Calculated properties

With BEEF-vdW, we obtain for the (1 1 0) Nb5In surface (P4/mmm) (9.6 Å thick film) (remark: doubtful: it includes the strain energy of another functional's geometry) an E_surf of 2.0 J m-2.
With MACE-MPA-0 (machine-learned potential), we obtain for platinum replacing tin (PtSn) in stannite copper zinc tin selenide (1 out of 4) a ΔE_sub of 1.4 eV.
Calculations on lead replacing aluminum (PbAl) in TaIrAl2 (P4/mmm) (1 out of 16) with DFT (r2SCAN) yield an electronic DOS in a window of about ±0.4 eV centered on the Fermi energy of 0.269 states/eV per atom.
Calculations on the (010) surface of InGa2P2Sb (Imm2) (4.1 Å film) with hybrid DFT (HSE06) yield a calculated VBM–CBM gap of 1.2 eV.
With DFT (LDA), we obtain for iron replacing cobalt (FeCo) (site 4 of 8) in Rh5Co8Ni3 (P3m1) (12.5% Fe-doped) an electronic DOS in a window of about ±0.4 eV centered on the Fermi energy of 1.334 states/eV per atom, a spin polarization near E_F of -18.01 %, a total magnetic moment per cell of 16.66 Bohr magnetons and a largest single-site spin moment (m_max) of 2.351 Bohr magnetons.
Calculations on the (0 1 0) In2Ga3P2Sb3 surface (Cm) (8.5 Å thick film) with PBEsol+D3(BJ) yield an E_vac − E_VBM of 4.8 eV.
Calculations on indium replacing silicon (InSi) (site 2 of 4) in HfTi4Mo3Si8 (Pmm2) (1 out of 16) with DFT-PBEsol yield a cell length a of 3.146 Å, a unit-cell parameter b of 8.025 Å, a lattice constant c of 9.509 Å, an average distance from the dopant site to its 12 nearest neighbors of 2.878 Å and a ΔV/V (per-atom volumes) of 1.677 %.
Calculations on Rh5Cu2 (Immm) with DFT-PBEsol yield a volume per atom of 13 Å³/atom.
With hybrid DFT (HSE06), we obtain for Ni2AgSi (P4/mmm) (remark: doubtful: it includes the strain energy of another functional's geometry) a ΔH_f of -0.3 eV/atom.
Calculations on the (0 1 0) Sc2PtPdGa4 surface (Amm2) (10.6 Å thick film) with DFT-PBEsol yield a calculated VBM–CBM gap of 0.0 eV.
Calculations on Mg substituting for Ca in Ca2PtAl3 (R-3m) (12.5% Mg) with optB88-vdW yield an electronic DOS in a window of about ±0.4 eV centered on the Fermi energy of 0.453 states/eV per atom.
With r2SCAN+D3(BJ), we obtain for a nanosheet of Pt4S3Se5 (Cm) (1 layer thick) a cleavage energy E_cl of 0.4 J m-2.
Calculations on the (1 1 0) lithium aluminum diselenide surface (I-42d) (4.1 Å thick film) with HSEsol yield a calculated minimum direct band gap of 4.181 eV. Measurements on bulk LiAlSe2 (Pna21) find a band gap of 3.6 eV (powder, optical band gap).
With r2SCAN+SOC, we obtain for Rb5TlCl2Br4 (Cm) (remark: doubtful: it includes the strain energy of another functional's geometry) a ΔH_f of -1.9 eV/atom.
With HISS, we obtain for a neutral Ir-on-Ta antisite in TaWIr6 (P4/mmm) (32-atom cell) an electronic DOS in a window of about ±0.4 eV centered on the Fermi energy of 0.327 states/eV per atom.
With hybrid DFT (HSE06), we obtain for In2PAs (Pca21) (remark: doubtful: the gap is so narrow that the bands may be crossed or inverted) a calculated minimum direct band gap of 0.171 eV.
Calculations on a neutral missing titanium atom (VTi) (site 2 of 2) in WTi3O8 (P2/m) (relative to the pure elements, supercell of 24 atoms) with hybrid DFT (HSE06) (remark: doubtful: it includes the strain energy of another functional's geometry) yield a formation energy E_f of 5.9 eV.
With hybrid DFT (HSE06), we obtain for vanadium replacing tin (6-fold site) in Pt2Sn3 (P63/mmc) (5.56% V-doped) an electronic DOS in a window of about ±0.4 eV centered on the Fermi energy of 0.274 states/eV per atom, a spin polarization near E_F of 4.63 %, a total magnetic moment per cell of 2.8 Bohr magnetons and a largest single-site spin moment (m_max) of 2.742 Bohr magnetons.
Calculations on bismuth replacing antimony (BiSb) in CsNaSb (I4/mmm) (1 out of 10) with B3LYP (remark: doubtful) yield a calculated width of the largest electronic gap close to E_F of 0.841 eV and a calculated gap between the highest occupied and lowest unoccupied levels of 0.841 eV.
With hybrid DFT (HSE06), we obtain for Ba2MgUO6 (Fm-3m) a calculated width of the largest electronic gap close to E_F of 3.942 eV and a calculated gap between the highest occupied and lowest unoccupied levels of 3.942 eV.
Calculations on cadmium replacing sodium (CdNa) (site 1 of 2) in sodium tetrathiotantalate (I-42m) (1 out of 15) with DFT (r2SCAN) yield a cell length a of 6.132 Å, a lattice constant c of 11.86 Å, an average distance from the dopant site to its 4 nearest neighbors of 2.664 Å and a ΔV/V (per-atom volumes) of -0.776 %.
With DFT-PBEsol, we obtain for CsLi2BaBr5 (P4/mmm) a calculated width of the largest electronic gap close to E_F of 4.194 eV and a calculated gap between the highest occupied and lowest unoccupied levels of 4.194 eV.
With MACE-MPA-0 (machine-learned potential), we obtain for Ti6C2O (P42/mnm) a volume per atom of 13 Å³/atom.
With PET-OMAD-S (machine-learned potential), we obtain for a neutral missing niobium atom (VNb) (site 1 of 2) in Nb6C3N (R3) (relative to the pure elements, supercell of 40 atoms) a formation energy E_f of 4.4 eV.